Computed values

[PBE] orthorhombic PtCeSi2 (space group Cmcm, No. 63), -0.5% biaxial strain in the (100) plane (remark: doubtful): N(E) within ~0.2 eV of EF = 1.426 states/eV per atom
[PBE] Cr3GaB4 (space group Pmmm), +3.6% biaxial strain in the (001) plane, other dimensions held: N(E) within ~0.2 eV of EF = 0.620 states/eV per atom
[LDA (VWN)] monoclinic MoVS4 (space group C2/m, No. 12): N(E) within ~0.2 eV of EF = 0.552 states/eV per atom
[PBE+D3] orthorhombic BiSbSeTe2 (space group Imm2, No. 44): N(E) within ~0.2 eV of EF = 0.635 states/eV per atom
[PBE] tetragonal NiPt2Fe (space group P4/mmm, No. 123), +2.4% uniaxial strain along [001], other dimensions held: N(E) within ~0.2 eV of EF = 1.103 states/eV per atom, mean Fermi velocity ⟨vF⟩ = 3.499 10⁵ m/s, degree of spin polarisation around EF = -50.55 %, largest single-site spin moment (m_max) = 2.993 μB, E_strain = 6.701 meV/atom, stress along the uniaxial loading direction (positive for tension) = 6.517 GPa
[PBEsol] hexagonal Cu6PtAg (space group P-6m2, No. 187): N(E) within ~0.2 eV of EF = 0.299 states/eV per atom
[LAK] cubic Fe2LaBaO6 (space group Fm-3m, No. 225), no spin: N(E) within ~0.2 eV of EF = 1.342 states/eV per atom
[LAK] trigonal In3Te2S (space group P-3m1, No. 164): N(E) within ~0.2 eV of EF = 0.419 states/eV per atom
[r2SCAN] rutile-type TeO2: N(E) within ~0.2 eV of EF = 0.033 states/eV per atom
[PBE+D3(BJ)] trigonal NbInS2Se2 (space group P3m1, No. 156): N(E) within ~0.2 eV of EF = 0.887 states/eV per atom
[PBE] hcp Mg (space group P63/mmc), -3.6% biaxial strain in the (11-20) plane, other dimensions held (remark: doubtful): N(E) within ~0.2 eV of EF = 0.357 states/eV per atom
[r²SCAN+rVV10] hexagonal Fe5Gd (space group P6/mmm, No. 191): N(E) within ~0.2 eV of EF = 0.833 states/eV per atom, degree of spin polarisation around EF = -46.60 %
[RPBE] orthorhombic NbTiZrN3 (space group Imm2, No. 44), +1.6% biaxial strain in the (001) plane: N(E) within ~0.2 eV of EF = 0.430 states/eV per atom, E_strain = 8.617 meV/atom, half-trace of the in-plane stress tensor (compression negative) = 7.300 GPa
[PBE] hexagonal Pd2SeTe (space group P-6m2, No. 187), +2% biaxial strain in the (11-20) plane: N(E) within ~0.2 eV of EF = 0.531 states/eV per atom, E_strain = 3.346 meV/atom, half-trace of the in-plane stress tensor (compression negative) = 1.363 GPa
[BLYP] Co3NiGe4 (space group R3), +1.6% biaxial strain in the (0001) plane, other dimensions held (remark: doubtful: the k-mesh, or the interpolation on it, may be too coarse): N(E) within ~0.2 eV of EF = 0.471 states/eV per atom
[WC] VTiO4, ultrathin sheet: N(E) within ~0.2 eV of EF = 0.548 states/eV per atom, degree of spin polarisation around EF = 99.99 %, largest single-site spin moment (m_max) = 0.766 μB
[LDA] hcp Cd (space group P6_3/mmc, No. 194): N(E) within ~0.2 eV of EF = 0.227 states/eV per atom, ħω_p (directional average) = 8.012 eV, in-plane Drude plasma frequency = 7.194 eV, ωp ∥ c = 9.436 eV, orientation-averaged ρλ product = 11.77 10⁻¹⁶ Ω m², in-plane ρλ product = 13.65 10⁻¹⁶ Ω m²
[PBEsol] Ga3NPAs (space group P3m1): N(E) within ~0.2 eV of EF = 0.085 states/eV per atom
[PBEsol] Ag (space group Fm-3m) (remark: doubtful): N(E) within ~0.2 eV of EF = 0.262 states/eV per atom
[r2SCAN] trigonal WTiHfN3 (space group P3m1, No. 156): N(E) within ~0.2 eV of EF = 0.466 states/eV per atom
[PBE] AgNiAsBr (space group R3m), at 3 GPa: N(E) within ~0.2 eV of EF = 0.630 states/eV per atom, mean Fermi velocity ⟨vF⟩ = 3.390 10⁵ m/s
[r2SCAN] YNi2B2C (space group I4/mmm), -2% biaxial strain in the (001) plane: N(E) within ~0.2 eV of EF = 0.483 states/eV per atom
[r²SCAN+D3(BJ)] monoclinic MoHfS4 (space group Cm, No. 8): N(E) within ~0.2 eV of EF = 0.480 states/eV per atom
[revPBE] tetragonal V2Se5 (space group I4/mmm, No. 139), at 4 GPa (remark: doubtful: the k-mesh, or the interpolation on it, may be too coarse): N(E) within ~0.2 eV of EF = 0.735 states/eV per atom
[PBE] trigonal SnSiGe2 (space group P3m1, No. 156), +3% uniaxial strain along [11-20], other dimensions held: N(E) within ~0.2 eV of EF = 0.051 states/eV per atom
[revPBE] hcp Ni (space group P63/mmc): N(E) within ~0.2 eV of EF = 2.074 states/eV per atom, degree of spin polarisation around EF = -83.80 %, largest single-site spin moment (m_max) = 0.665 μB [expt.: Ni (Fm-3m): ordered moment = 0.62 μB (for Ni, neutron scattering)]
[LDA] trigonal Mo2W (space group P-3m1, No. 164), +1.2% uniaxial strain along [0001]: N(E) within ~0.2 eV of EF = 0.541 states/eV per atom, mean Fermi velocity ⟨vF⟩ = 7.803 10⁵ m/s
[AM05] YSc4N5 (space group I4/mmm): N(E) within ~0.2 eV of EF = 0.030 states/eV per atom
[LDA] monoclinic AgW4Ta3 (space group Pm, No. 6), at 10 GPa: N(E) within ~0.2 eV of EF = 0.656 states/eV per atom
[LDA (VWN)] orthorhombic NbTaZr2N4 (space group Pmm2, No. 25), +2% biaxial strain in the (001) plane: N(E) within ~0.2 eV of EF = 0.335 states/eV per atom
[rVV10] Na2ScBiSb (space group P4/nmm), at 2 GPa: N(E) within ~0.2 eV of EF = 0.829 states/eV per atom
[RPBE] trigonal VHfCs2Br6 (space group P-3m1, No. 164): N(E) within ~0.2 eV of EF = 0.788 states/eV per atom, degree of spin polarisation around EF = -23.26 %, largest single-site spin moment (m_max) = 2.736 μB